Simulation summary

When rhombohedral Pd3Zn4 (R-3m, rhombohedral) is calculated with r²SCAN, the energy of formation is -0.5 eV per atom.

We ran GGA-PBE on cubic Cs2GeBr6 (Fm-3m, cubic) and found that its density is 3.98 g/cm³, its energy above competing phases is 16 meV/atom and its cohesive energy is 2.63 eV/atom.

We ran r2SCAN+D4 on trigonal Ti2PtBi2 (P-3m1, trigonal) (spin polarization neglected) and found that its volume is 23 Å³ per atom.

When orthorhombic Co3Ni4Sn (Fmmm, orthorhombic) is calculated with r²SCAN, the largest atomic moment is 2.13 μB and the size of the spin polarisation at Fermi level is 47 %.

We ran GGA-PBE on rhombohedral Na2SiB3 (R-3m, rhombohedral) and found that its calculated band gap is 1.1 eV.

When LiScTiO4 (Pmc21) is calculated with r²SCAN, the density is 3.60 g/cm³, the energy above competing phases is 32 meV/atom and the cohesive energy is 6.39 eV/atom.

We ran r2SCAN+rVV10 on monoclinic K2Cu2GeS4 (P2/c, monoclinic) and found that its energy of formation is -0.8 eV per atom.

When orthorhombic NaLi2VO4 (Pmn2_1, orthorhombic) is calculated with r²SCAN, the energy of formation is -2.5 eV per atom.

We ran GGA-PBE on triclinic OsGe4P4 (P1, triclinic) (compare: mixture) and found that its band gap in PBE is 0.90 eV.

When quaternary Heusler VMnCoAl (F-43m, cubic) is calculated with GGA-PBE, the energy of formation is -0.4 eV per atom.

When monoclinic NiTa2S6 (C2/m, monoclinic) is calculated with HSE, the calculated band gap is 0.3 eV.

We ran r²SCAN on RuSi2 (Fm-3m) and found that its density is 5.84 g/cm³, its energy above competing phases is 331 meV/atom, its cohesive energy is 5.45 eV/atom and its states at Fermi level is 0.78 per eV per atom.

When monoclinic Y2FeSnO7 (C2/m, monoclinic) is calculated with r2SCAN+U, the largest atomic moment is 3.95 μB, the magnetisation is 0.35 T and the lead of parallel spins over the best other order is 11 meV per magnetic atom.

When monoclinic Y2Te4O11 (C2/c, monoclinic) is calculated with DD-r2SCANH with spin-orbit coupling, the calculated band gap is 5.5 eV.

When NaMgVO4 (R-3) is calculated with r²SCAN, the volume is 14 Å³ per atom.

When LiAu (Fd-3m) is calculated with GGA-PBE, the density is 10.25 g/cm³, the energy above competing phases is 60 meV/atom, the cohesive energy is 2.81 eV/atom and the states at Fermi level is 0.36 per eV per atom.

When orthorhombic AgAuS (Fddd, orthorhombic) is calculated with HSE, the calculated least direct gap is 1.67 eV.

When LaAsO4 (I41/a) is calculated with GGA-PBE, the volume is 14 Å³ per atom.

When orthorhombic Tl2Mn3Se4 (C222, orthorhombic) is calculated with HSE, the calculated least direct gap is 2.36 eV.

We ran r2SCAN+rVV10 on hexagonal TlSnSbSe3 (P6_3, hexagonal) and found that its energy of formation is -0.4 eV per atom.

When BaPa2O6 (Fm-3m) is calculated with the learned potential PET-MAD, at its own relaxed structure and not DFT's, the volume in a learned potential, at its own relaxed structure is 17.92 Å³ per atom, the formation energy in a learned potential, at its own relaxed structures is -3.790 eV per atom and the energy above rivals in a learned potential, at its own relaxed structures is 48 meV per atom.

When orthorhombic ZrOTe (Cmcm, orthorhombic) is calculated with r2SCAN+rVV10, the volume is 21 Å³ per atom.

When orthorhombic NbIrBe (Pnma, orthorhombic) is calculated with r²SCAN, the density is 12.14 g/cm³, the energy above competing phases is 55 meV/atom, the cohesive energy is 6.37 eV/atom and the states at Fermi level is 0.56 per eV per atom.

When cubic Tl2PdBr6 (Fm-3m, cubic) is calculated with r2SCAN+rVV10, the volume is 29 Å³ per atom.

We ran r²SCAN on TmPtGe2 (Immm) and found that its volume is 19 Å³ per atom.

When Cs2CoFeO6 (Pm) is calculated with r2SCAN+U, the largest atomic moment is 2.63 μB, the magnetisation is 0.00 T and the lead of parallel spins over the best other order is -1 meV per magnetic atom.

We ran HSE on cubic tripotassium hexafluoroaluminate (Fm-3m, cubic) and found that its volume is 16 Å³ per atom.

We ran r²SCAN on rhombohedral KVSe2 (R-3m, rhombohedral) and found that its energy of formation is -1.2 eV per atom.

When tetragonal GdOs2Si2B (P4/mmm, tetragonal) is calculated with GGA-PBE, the volume is 15 Å³ per atom.

When orthorhombic RbCoO2 (Pca2_1, orthorhombic) is calculated with PBE+U, the volume is 17 Å³ per atom.

We ran r²SCAN on Sr2CuWO6 (I4/m) and found that its largest atomic moment is 0.69 μB. Experiment gives it an ordered moment of 0.57 μB (for Cu, at 3 K, by neutron diffraction, on a powder).

When cubic thallium hexachlorostannate (Fm-3m, cubic) is calculated with r2SCAN+rVV10, the shear modulus is 12 GPa and the Young's modulus is 30 GPa.